In the lab, Mg0.5Zn0.5O (alloy, P63mc) shows a band gap of 4.5 eV (film). TPSSh predicts that ordered Mg₀.₅Zn₀.₅O (P6₃mc) (under an applied pressure of 3 GPa) has a calculated band gap of 2.73 eV.